Simulation summary

HfZr₄Zn in P4/mmm, No. 123, +0.75% biaxial strain in the (100) plane
functional: vdW-DF-cx
density of states within about 0.2 eV of the Fermi level: 1.328 states/eV per atom

Ca2In in Cmcm
functional: optB88-vdW
remark: doubtful
density of states within about 0.2 eV of the Fermi level: 0.772 states/eV per atom

IrPtNi3Al5 in P4mm
functional: TASK
density of states within about 0.2 eV of the Fermi level: 0.298 states/eV per atom

Sb₂Se₃ in R3̄m, No. 166, at 2 GPa
functional: DFT-HSE06
remark: doubtful
density of states within about 0.2 eV of the Fermi level: 0.424 states/eV per atom

MoIrRu3Ni3 in P-4m2, on the lattice of MoIrCo3Ni3
functional: DFT-PBEsol
remark: doubtful
density of states within about 0.2 eV of the Fermi level: 0.997 states/eV per atom

V₂Pt₃ in Immm, No. 71, at 3 GPa
functional: BEEF-vdW
density of states within about 0.2 eV of the Fermi level: 0.888 states/eV per atom

BaSm₂Se₃ in P3̄m1, No. 164
functional: PBEsol+SOC
density of states within about 0.2 eV of the Fermi level: 3.552 states/eV per atom
largest spin moment on one atom: 5.463 μB
largest orbital moment on one atom, in size: 1.906 μB

NiAu in R-3m, on the lattice of PtAu
functional: DFT-PBEsol
density of states within about 0.2 eV of the Fermi level: 1.500 states/eV per atom
mean Fermi velocity: 2.614 10⁵ m/s
spin polarisation near the Fermi level: -72.68 %
largest spin moment on one atom: 0.569 μB

WPt₆Ga in P4/mmm, No. 123
functional: WC
density of states within about 0.2 eV of the Fermi level: 0.687 states/eV per atom

TaPtS2Se2 in Cm
functional: rev-vdW-DF2
density of states within about 0.2 eV of the Fermi level: 0.567 states/eV per atom

InBi in P4/nmm, +2.4% biaxial strain in the (110) plane, other dimensions held
functional: HSE12
remark: doubtful: the k-mesh, or the interpolation on it, may be too coarse
density of states within about 0.2 eV of the Fermi level: 0.111 states/eV per atom

La₄SnSe₃ in I4/mmm, No. 139
functional: DFT-r2SCAN
density of states within about 0.2 eV of the Fermi level: 0.427 states/eV per atom

UPd₂Al₃ in P6/mmm, No. 191
functional: DFT-r2SCAN
remark: not the ground state
density of states within about 0.2 eV of the Fermi level: 0.714 states/eV per atom
spin polarisation near the Fermi level: 48.12 %
largest spin moment on one atom: 2.217 μB
experiment: ordered moment = 0.85 μB (hexagonal, for U)

B20 MnSi
functional: DFT-PBEsol
density of states within about 0.2 eV of the Fermi level: 0.692 states/eV per atom
spin polarisation near the Fermi level: -34.66 %
largest spin moment on one atom: 0.933 μB
experiment: ordered moment = 0.4 μB (cubic B20, for Mn, helimagnetic ordered state)

Mo₅Ag₃ in C2/m, No. 12
functional: LAK
density of states within about 0.2 eV of the Fermi level: 0.793 states/eV per atom

Cr₃Sn in Pm3̄n, No. 223, on the lattice of Cr3Al
functional: LAK
density of states within about 0.2 eV of the Fermi level: 0.777 states/eV per atom
largest spin moment on one atom: 0.000 μB